Computed values

Calculations on NpNi2 (space group Fd-3m) with SOGGA11 (remark: doubtful: the cell isn't fully relaxed) yield a mean atomic volume of 13.6 Å^3/atom. When it is measured, the volume is 14.90 Å³/atom (diffraction).